First-principles data

r2SCAN meta-GGA run on IrCoTi4 (F-43m) finished: theoretical density = 7.98 g/cm³, decomposition energy (negative if stable) = 13 meV/atom, cohesive energy = 5.63 eV/atom
the learned potential PET-OMATPES, at its own relaxed structure and not DFT's run on Pt5V4Te2 (P-3m1) finished: mean atomic volume of the MLFF-optimized structure = 19.25 Å^3/atom, MLIP formation energy (MLIP-relaxed structures) = -0.415 eV/atom, energy relative to competing phases from a machine-learning potential at its own optimized geometries = 185 meV/atom
HSEsol run on Na2KSb (Pmmn) finished: volume per atom = 33 Å^3/atom
r2SCAN meta-GGA run on CoBaO2 (C2), (001) surface finished: E_surf = 0.8 J/m²
DFT (PBEsol) run on Ti4InK4SbTe8 (P3m1) finished: volume per atom = 30 Å^3/atom
r2SCAN meta-GGA run on Mn4CuZnGa2 (R-3m) finished: formation energy per atom = -0.1 eV/atom
r2SCAN meta-GGA run on RuSnYO6 (P-31c) finished: incompressibility = 158 GPa
r2SCAN+rVV10 run on Hg3Pd4Te2 (P-4m2) finished: formation energy per atom = -0.2 eV/atom
r2SCAN+rVV10 run on RuCrO5 (P4/n) finished: volume per atom = 11 Å^3/atom
r2SCAN+rVV10 run on MoHfO5 (Pnma) finished: volume per atom = 19 Å^3/atom
DFT (PBEsol) run on AuBiCeSrO6 (Pm) finished: net magnetic moment μ = 0.0 μB/atom
r2SCAN+rVV10 run on Lu2MnO3CN2 (P-6m2) finished: theoretical density = 7.01 g/cm³, decomposition energy (negative if stable) = 100 meV/atom, cohesive energy = 6.52 eV/atom
r2SCAN meta-GGA run on FeCoSb (F-43m), (331) surface finished: E_surf = 1.4 J/m²
r2SCAN+rVV10 run on ZnSn2SiO5 (P1) finished: formation energy per atom = -2.0 eV/atom
r2SCAN meta-GGA run on ScCaSbS (P4/nmm) finished: net magnetic moment μ = 0.0 μB/atom
PBEsol+DMFT at 600 K, paramagnetic run on CoZnCa3O6 (Cmcm) finished: maximum root-mean-square z component of the instantaneous local moment in DMFT = 3.00 μ_B, largest long-lived local moment along one axis in paramagnetic DMFT = 2.80 μ_B, paramagnetic bandgap Eg calculated with DMFT = 0.0 eV
r2SCAN+rVV10 run on HfPb2O4 (Pbam), (100) surface finished: E_surf = 0.6 J/m²
r2SCAN+U run on AlFe3Mg7Ag7O3F27 (P3) finished: formation energy per atom = -2.7 eV/atom
r2SCAN meta-GGA run on Fe2MnLa3C6 (Amm2) finished: net magnetic moment μ = 0.0 μB/atom
r2SCAN+rVV10 run on AlTlSe2 (C2/c) finished: rigidity modulus = 9 GPa, elastic modulus (E) = 26 GPa
r2SCAN+rVV10 run on ZnSi2Bi2 (P3) finished: net magnetic moment μ = 0.0 μB/atom
PBEsol+DMFT at 600 K with a fixed double counting, paramagnetic run on Mn3Ta3C (Fd-3m), double counting: fixed, bands: pbesol, kelvin: 600 finished: theoretical paramagnetic-phase band gap from dynamical mean-field theory = 0.0 eV, effective mass enhancement from dynamical mean-field theory = 1.64, Sommerfeld coefficient γ per formula unit from DMFT = 45.2 mJ/(mol K²), largest long-lived local moment along one axis in paramagnetic DMFT = 0.74 μ_B, maximum root-mean-square z component of the instantaneous local moment in DMFT = 2.14 μ_B
r2SCAN+U run on CrNi2GeO6 (P1) finished: theoretical density = 5.83 g/cm³, decomposition energy (negative if stable) = 62 meV/atom
r2SCAN meta-GGA run on Pt3Co13 (Pmm2) finished: maximum magnetic moment on an individual atom = 2.03 μ_B, spontaneous magnetization = 1.57 T, modulus of the electron spin polarization P(EF) = 61 %, E(lowest non-FM order) − E(FM) = 37 meV per magnetic atom
r2SCAN meta-GGA run on MgNb2O6 (P3) finished: volume per atom = 11 Å^3/atom; vs measured: MgNb2O6 (Pbcn): volume 11.31 Å³/atom (diffraction)
r2SCAN+rVV10 run on SnCa2S4 (C2/m) finished: net magnetic moment μ = 0.0 μB/atom
HSE06 hybrid DFT run on PtSc2ZrO6 (Cmmm) finished: theoretical minimum direct energy gap = 2.20 eV, theoretical band-gap energy (incl. SOC) = 1.96 eV
r2SCAN+rVV10 run on MgMo2Se7 (P1) finished: net magnetic moment μ = 0.0 μB/atom
r2SCAN+U run on AlCoMg30O32 (P4/mmm) finished: formation energy per atom = -3.0 eV/atom
r2SCAN meta-GGA run on PtHf4Si5 (P2_1/m) finished: formation energy per atom = -0.7 eV/atom
r2SCAN+rVV10 run on GaCu5O3S (Cmc2_1) finished: theoretical density = 6.12 g/cm³, decomposition energy (negative if stable) = 149 meV/atom, cohesive energy = 4.25 eV/atom
r2SCAN+rVV10 run on Pd2S (P21212) finished: theoretical density = 8.15 g/cm³, decomposition energy (negative if stable) = 45 meV/atom, cohesive energy = 4.29 eV/atom, total DOS at the Fermi energy = 0.30 per eV per atom